Calculated properties

Sr$_2$Ti$_2$Sb$_2$OF$_2$ in I4/mmm, +1.5% biaxial strain parallel to (001) by DFT (r2SCAN) => lattice constant a 4.160 Å, lattice constant c 20.72 Å, density 5.264 g/cm³, mean distance to the nearest neighbour 2.440 Å, shortest distance from Sr to its first shell of neighbours 2.490 Å, longest distance from Sr to its first shell of neighbours 2.490 Å; vs expt.: unstrained Sr2Ti2Sb2OF2 (I4/mmm): a = 4.109 Å
TiNbRh$_6$Ga$_4$ in Cmmm by PET-MAD-S 1.6 (machine-learned potential) => bulk modulus 187 GPa